{"formula": "Ge4SnSiN8", "sg": "R3m", "case": "neutral v_{N} center (next to 2 Ge, 1 Si and 1 Sn), 28-atom supercell, elemental reference states", "xc": "MACE-MPA-0+D3(BJ) (machine-learned potential)", "ΔE_f [eV]": 2.61}
{"formula": "Be2CaCS (11-20)", "sg": "P3m1", "case": "5.1 Å slab", "xc": "GGA-PBE", "nearest-neighbor distance averaged over all atoms [Å]": 1.943, "vertical distance between the film's topmost and bottommost nuclei [Å]": 3.892, "minimum nearest-neighbour distance [Å]": 1.663}
{"formula": "CuAlTe2", "sg": "R-3m", "case": "(11-20) surface, 4.0 Å film", "xc": "GGA-PBEsol", "remark": "doubtful: it includes the strain energy of another functional's geometry", "surface energy per unit area [J/m²]": 0.24}
{"formula": "FePTe3", "sg": "C2/m", "xc": "optB88-vdW", "remark": "doubtful: the average over energy may be far from the value at the Fermi level itself, and can even change the other way", "average DOS within approximately ±0.2 eV of the Fermi level [states/eV per atom]": 0.561}
{"formula": "Mg6SnAs", "sg": "Amm2", "case": "neutral Mg vacancy (next to 2 As and 10 Mg), 32-atom cell", "xc": "GGA-PBEsol", "average DOS within approximately ±0.4 eV of the Fermi level [states/eV per atom]": 0.362}
{"formula": "body-centered cubic Ra", "xc": "r2SCAN+SOC", "average DOS within approximately ±0.2 eV of the Fermi level [states/eV per atom]": 1.134, "average Fermi velocity [10⁵ m/s]": 3.597}
{"formula": "FeSi-type AlPt", "case": "Ga_{Al} center, 6.25% Ga substitution", "xc": "rev-vdW-DF2", "remark": "doubtful", "average DOS within approximately ±0.4 eV of the Fermi level [states/eV per atom]": 0.175}
{"formula": "4H-GaSe", "case": "2D sheet, 4L", "xc": "GLLB-SC", "calculated minimum vertical band gap [eV]": 2.125, "measured": "GaSe (P63mc): band gap = 3.0 eV (film, 2 layers, 77 K, scanning tunnelling spectroscopy)"}
{"formula": "Cu2Ni", "sg": "C2/m", "xc": "SevenNet-l3i5 (machine-learned potential)", "average volume per atom [A^3/atom]": 11.3}
{"formula": "brucite-type H2CdO2", "case": "Tl_{Cd} center, on 1 of 9 sublattice sites", "xc": "PBE+D3(BJ)", "unit-cell edge length a [Å]": 3.584, "c lattice constant [Å]": 4.589, "average distance from the impurity site to the 6 nearest atoms [Å]": 2.443, "atomic volume change ΔΩ/Ω_0 [%]": 1.894}
{"formula": "wurtzite CuI (10-10)", "case": "3.7 Å slab", "xc": "PBE+D3", "calculated energy band gap [eV]": 2.28, "measured": "bulk CuI (F-43m): band gap = 2.95 eV (298 K)"}
{"formula": "SnGe2", "sg": "P-3m1", "xc": "GGA-PBE", "remark": "doubtful", "average DOS within approximately ±0.4 eV of the Fermi level [states/eV per atom]": 0.153}
{"formula": "Mo2N", "sg": "P63/mmc", "case": "neutral Mo interstitial, 24-atom cell", "xc": "GGA-PBE", "max. displacement of host atoms [Å]": 0.737}
{"formula": "L10 CuAu (110)", "sg": "P4/mmm", "case": "8.1 Å slab", "xc": "PET-OMAD-S (machine-learned potential)", "surface energy per unit area [J/m²]": 1.42}
{"formula": "W", "sg": "Im-3m", "case": "(111) surface, 4.6 Å film", "xc": "GGA-PBE", "surface energy per unit area [J/m²]": 3.51, "measured": "W (Im-3m): mean surface energy = 2.9 J/m²"}
{"formula": "TiSnPb2O6", "sg": "R3m", "case": "neutral v_{Pb} center (site 2 of 2), 30-atom supercell, elemental reference states", "xc": "GGA-PBEsol", "ΔE_f [eV]": 4.83}
{"formula": "Pt3Ru5", "sg": "C2", "xc": "MACE-MPA-0 (machine-learned potential)", "formation energy per atom [eV atom⁻¹]": 0.03}
{"formula": "SnGe2SeTe2 (11-20)", "sg": "P3m1", "case": "8.4 Å slab", "xc": "PET-OMAD-S (machine-learned potential)", "surface energy per unit area [J/m²]": 0.30}
{"formula": "Al3GaAs3Sb", "sg": "R3m", "case": "neutral As_{Al} center, 32-atom supercell", "xc": "HSE06@PBE", "calculated max. energy gap near E_F [eV]": 0.532, "calculated energy gap between occupied and unoccupied states [eV]": 0.532}
{"formula": "BaMn2As2", "sg": "I4/mmm", "case": "Sr substituting for Ba, 1 in 5", "xc": "MACE-MPA-0 (machine-learned potential)", "substitution energy [eV]": 0.01}
{"formula": "ReMoS4", "sg": "Pm", "case": "2D sheet, 2L", "xc": "DFT-LDA", "average DOS within approximately ±0.2 eV of the Fermi level [states/eV per atom]": 0.488}
{"formula": "Zn3MgTe4", "sg": "Amm2", "case": "Sb_{Te} center (next to 1 Mg and 3 Zn), -0.75% equibiaxial strain parallel to (001), Sb doping level 12.5%", "xc": "GGA-PBEsol", "unit-cell edge length a [Å]": 4.314, "lattice parameter b [Å]": 8.652, "c lattice constant [Å]": 12.47, "average distance from the impurity site to the 4 nearest atoms [Å]": 2.627, "atomic volume change ΔΩ/Ω_0 [%]": 0.004}
{"formula": "GaSb (110)", "case": "17.1 Å slab", "xc": "DFT-LDA", "calculated energy band gap [eV]": 0.34, "measured": "bulk GaSb (zinc blende, F-43m): band gap = 0.73 eV (300 K, direct)"}
{"formula": "Al2GaIn2P5 (11-20)", "sg": "R3m", "case": "8.0 Å slab", "xc": "r²SCAN", "nearest-neighbor distance averaged over all atoms [Å]": 2.374, "vertical distance between the film's topmost and bottommost nuclei [Å]": 6.776, "minimum nearest-neighbour distance [Å]": 2.318}